r2SCAN+D4 run on IrEuGe3 (I4mm) finished: formation energy = -0.65 eV/atom
LDA run on Cs3As (P6_3cm) finished: lattice constant a = 10.330 Å, lattice constant c = 10.837 Å [measured: a = 10.783, c = 11.147 Å (single crystal, 293 K, single-crystal X-ray diffraction)]
optB88-vdW run on sellaite (MgF2) finished: isotropic shear modulus = 51.7 GPa, isotropic Young's modulus = 132 GPa, isotropic Poisson's ratio = 0.277, elastic constant C11 = 134 GPa, elastic constant C12 = 90.2 GPa, elastic constant C13 = 60.8 GPa [measured: shear modulus = 54.7 GPa, Young's modulus = 117 GPa (tetragonal, ceramic), Poisson's ratio = 0.269, C11 = 140.8 GPa (single crystal, 300 K), C12 = 87 GPa (tetragonal, single crystal, 298 K), C13 = 62 GPa (single crystal)]
PBE0 run on TmFeO3 (Pnma) (remark: 4f moments left out) finished: spin moment of Fe = 3.98 μB